Calculated properties

[PBE+D3(BJ)] 1T-tin(IV) selenide (P3̄m1), +1.2% isotropic strain within the (0001) plane: average volume per atom = 26 Å3/atom; vs measured: unstrained SnSe2 (P-3m1): volume = 25.73 Å³/atom (diffraction)